DFT results

The (100) surface of Li2Ag5 (space group C2/m) (14.6 Å film) was studied in PBEsol, where its work function Φ equals 3.65 eV.
The (110) surface of chalcopyrite CuGaS2 (space group I-42d) (5.6 Å film) was studied in PBEsol, where its electron affinity (EA) equals 4.66 eV.
The (110) surface of Ti2AgZn (space group P4/mmm) (8.0 Å film) was studied in PBEsol, where its work function Φ equals 3.98 eV.
Ge replacing Si (Ge_Si) in trigonal kalsilite (AlKSiO4) (1 in 6) was studied in HSE06@PBE, where its theoretical largest energy gap near the Fermi level equals 6.200 eV and its theoretical ε(lowest unoccupied) − ε(highest occupied) equals 6.200 eV.
Within r2SCAN, the (11-20) surface of barium metaantimonate (BaSb2O6) (space group No. 162) (5.4 Å film) is found to have a surface formation energy of 1.03 J/m².
A (0001) film of trisilicon tetranitride (Si3N4) (about 7 Å thick, with As for the outermost N) was studied in revPBE+D3(BJ), where its theoretical direct gap E_g,dir equals 1.285 eV.
Within vdW-DF2, a sheet of ReMoS4 (space group No. 51) (2 layers) is found to have a cleavage energy E_cl of 0.38 J/m².
Within PW91, the (110) surface of thortveitite-type indium pyrosilicate (5.2 Å film) is found to have an ionisation energy of 7.24 eV.
The (11-20) surface of WHfN2 (space group No. 187) (4.4 Å film) was studied in PBE, where its DOS within ~0.2 eV of E_F equals 0.618 states/eV per atom.
A neutral Se vacancy defect (Vac_Se) in lithium aluminum diselenide (LiAlSe2) (space group No. 166) (28-atom cell, from the pure elements) was studied in PBEsol (remark: doubtful: it includes the strain energy of another functional's geometry), where its formation energy E_f equals 3.61 eV.
Within AM05, the (001) surface of MnP-type NiSi (space group Pnma) (5.5 Å film) is found to have a DOS within ~0.2 eV of E_F of 0.578 states/eV per atom.
Within PBEsol, bct elemental tin (space group No. 139) is found to have a volume of 26.4 Å³ per atom. In the lab, it shows a volume of 29.51 Å³/atom (diffraction).
A (001) film of TaC (about 11 Å thick, with Zr for the outermost Ta) was studied in PBEsol, where its DOS within ~0.2 eV of E_F equals 0.338 states/eV per atom.
Within PBE+D3(BJ), Sn5ZnO6 (space group Pmm2) is found to have a static dielectric constant of 17.8.
The (100) surface of MgZnF4 (space group Cmmm) (10.1 Å film) was studied in HSE06@PBE, where its electron affinity (EA) equals 4.21 eV.
Within PBEsol, the (001) surface of bcc elemental potassium (10.4 Å film) (remark: doubtful) is found to have a mean nearest-neighbour (NN) spacing of 4.520 Å and a minimum nearest-neighbour distance of 4.499 Å.
Within PBEsol+D3(BJ), a sheet of InSbSTe2 (space group No. 160) (1 layer) (remark: doubtful) is found to have an ionisation energy of 5.53 eV.
A neutral native O interstitial (O_i) in Fe2CuSr3O6 (space group No. 123) (48-atom cell) was studied in PBEsol, where its largest atomic shift in the host crystal equals 0.191 Å.
Within PBE+D3(BJ), Al2GaB3N3As3 (space group P-62m) (remark: doubtful: the cell and its end members may not have kept one structure) is found to have an excess enthalpy over a mechanical mixture of P-6m2 GaBNAs and P-6m2 AlBNAs of -1.651 meV atom⁻¹.
Se replacing As (Se_As) in icosahedral boron arsenide (B6As) (1 in 4) was studied in LDA (remark: doubtful: it includes the strain energy of another functional's geometry), where its substitution energy E_sub equals 1.48 eV.
Within r2SCAN, a neutral Al vacancy defect (Vac_Al) (site 2 of 2) in Al4InN5 (space group No. 166) (40-atom cell) is found to have an average displacement of first-nearest-neighbor atoms away from the defect site of 0.089 Å and a largest atomic shift in the host crystal of 0.090 Å.
Within MACE-MPA-0 (machine-learned potential), the (100) surface of GeSiN2O (space group No. 4) (19.2 Å film) is found to have a surface formation energy of 1.59 J/m².
Within PBEsol, Hf substituting for In in rock-salt InN (space group Fm-3m) (1 in 16) is found to have a DOS within ~0.4 eV of E_F of 0.058 states/eV per atom.
S replacing F (S_F) in wurtzite lithium fluoride (1 in 18) was studied in PBEsol, where its unit cell dimension a equals 3.124 Å, its unit-cell edge length c equals 4.954 Å, its average distance from the dopant site to its 4 nearest neighbors equals 2.336 Å and its change in cell volume per atom equals 4.915 %.
The (100) surface of Si3CGe2 (space group No. 119) (7.3 Å film, hydrogen-capped) was studied in PET-MAD-S 1.6 (machine-learned potential), where its surface energy γ relative to the bulk crystal and gas-phase H2 equals -0.096 J/m².
Within PW91, PdCo2Fe3 (space group No. 123) is found to have a DOS within ~0.4 eV of E_F of 0.723 states/eV per atom, a spin polarization near the Fermi level of -58.42 % and a max. atomic spin moment m_s of 2.988 Bohr magnetons.
Within PBEsol, SnSi4C5 (space group No. 160) is found to have a formation enthalpy of 0.04 eV per atom.
Within PBE, the (100) surface of Sc5InN6 (space group C2/m) (9.6 Å film) is found to have a surface formation energy of 2.51 J/m².
Within MACE-MPA-0 (machine-learned potential), the (11-20) surface of Ga2PBi (space group R3m) (4.2 Å film) is found to have a surface formation energy of 0.32 J/m².
niobium monophosphide (NbP) (space group No. 187) was studied in revPBE, where its DOS within ~0.2 eV of E_F equals 0.252 states/eV per atom and its mean carrier speed at the Fermi energy equals 3.162 10⁵ m/s.
Neutral interstitial H (H_i) in TiZr2HfO8 (space group No. 6) (24-atom cell) was studied in r2SCAN, where its total spin magnetic moment of the cell equals 1 Bohr magnetons and its max. atomic spin moment m_s equals 0.307 Bohr magnetons.
Nb6O3SiC2 (space group No. 5) was studied in r2SCAN, where its excess enthalpy over a mechanical mixture of Imm2 Nb2OC and Imm2 Nb2OSi equals 136.5 meV atom⁻¹.